With r²SCAN, we obtain for CdSnS2 (space group #123) a calculated bandgap of 0.00 eV.
In experiments on HgS (cinnabar (alpha), P3121), the band gap is 2.1 eV (direct). Calculations on HgS (space group P63mc) (started as P63mc (form 2)) with HSE yield a calculated bandgap of 0.41 eV.
Calculations on Ta3NbO8 (space group #12) with WC yield a calculated bandgap of 0.00 eV.
Calculations on Ge13Si3 (space group Cm) (-0.5% uniaxial strain along [010]) with HSE06@PBE yield a calculated bandgap of 0.74 eV.
With GGA-PBE, we obtain for NbAlPb2O6 (space group #123) (+3% uniaxial strain along [110], other dimensions held) a calculated bandgap of 0.96 eV.
Measurements on Si0.5Ge0.5 (alloy, amorphous) find an optical gap of 1.45 eV (film, hydrogenated a-Si,Ge:H, about 50 at.% Ge, glow discharge, Tauc plot). With GW (G0W0 from PBE), we obtain for wurtzite SiGe (space group #186) a calculated bandgap of 0.92 eV.
Calculations on AlCu2ScO4 (space group #12) (+1.5% biaxial strain in the (001) plane, other dimensions held) with GGA-PBE yield a calculated bandgap of 1.92 eV.
Calculations on Ga5AlP6 (space group #8) (+2% biaxial strain in the (100) plane) with HSE06@PBE yield a calculated bandgap of 1.97 eV.
Calculations on a sheet of In4TeSeS2 with r²SCAN yield a calculated bandgap of 1.78 eV.
Calculations on Sn4Se5S3 (space group Cm) (+1.5% uniaxial strain along [001]) with HSE06@PBE yield a calculated bandgap of 1.28 eV.
With GGA-PBEsol, we obtain for WHf3O8 (space group #21) (remark: doubtful: a missing or small moment may come from starting with too little spin, or none) a calculated bandgap of 0.00 eV.
Experiment gives unstrained AlCu (C2/m) a band gap of 0 eV (metallic, no gap). With GGA-PBE, we obtain for AlCu (space group R-3m) (on the lattice of NiCu) a calculated bandgap of 0.00 eV.
With WC, we obtain for YAl3N4 (space group P-43m) a calculated bandgap of 2.33 eV.
Calculations on Tl2Ga2SSe3 (space group P3m1) (at 1.5 GPa) with vdW-DF-cx yield a calculated bandgap of 0.00 eV.
As measured, unstrained TiSrO3 (perovskite, Pm-3m) has a band gap of 3.3 eV. With GGA-PBEsol, we obtain for TiSrO3 (space group #74) (on the lattice of SrSnO3) a calculated bandgap of 1.59 eV.
With HSE, we obtain for a sheet of FeCrBr6 (+1.6% biaxial strain in its plane) (remark: not the ground state) a calculated bandgap of 2.50 eV.